When Zr5In3S (P63/mcm) is calculated with r2SCAN meta-GGA, the resistivity times mean free path along worst axis is 39.6 ×10⁻¹⁶ Ω m². We ran r2SCAN meta-GGA on Y$_{9}$In$_{3}$N$_{2}$ (P-3m1) and found that its electrons outside the atoms per formula unit is 0.62. We ran r2SCAN+rVV10 on Ba$_{5}$BiAs$_{2}$ (I4/mcm) and found that its plasma frequency is 0.32 eV, its rms Fermi velocity is 1.95 ×10⁵ m/s, its resistivity times mean free path is 963 ×10⁻¹⁶ Ω m², its lowest plasma frequency is 0.28 eV, its highest plasma frequency is 0.34 eV and its resistivity times mean free path along best axis is 885 ×10⁻¹⁶ Ω m². We ran r2SCAN+rVV10 shifted to the HSE06 gap on As$_{2}$TeSe$_{2}$ (C2/m) and found that its theoretical onset above band gap is 0.16 eV, its onset of direct absorption at 10 per μm is 1.63 eV, its direct absorption at 589 nm is 45 per μm and its efficiency of an ideal solar cell 0.5 μm thick by direct absorption is 26.7 %. We ran r2SCAN meta-GGA on Y$_{3}$Fe$_{2}$Ni$_{7}$ (R-3m) and found that its states at the Fermi level is 0.63 per eV per atom. When AcHI (R-3m) is calculated with r2SCAN+rVV10, the reflectance (450 nm) is 10 %, the reflectance (550 nm) is 40 %, the reflectance (633 nm) is 40 % and the reflectance (650 nm) is 37 %. When K$_{3}$Ag$_{3}$Ta$_{2}$S$_{8}$ (C2/c) is calculated with r2SCAN+rVV10, the volume is 26.9 Å³/atom. Experimentally, it has a volume of 25.37 Å³/atom (diffraction). We ran r2SCAN meta-GGA on HgCd$_{2}$F$_{6}$ (P4$_{2}$/mnm) and found that its mean Bader charge (Hg) is 1.36 e, its mean Bader charge (Cd) is 1.52 e and its mean Bader charge (F) is -0.73 e.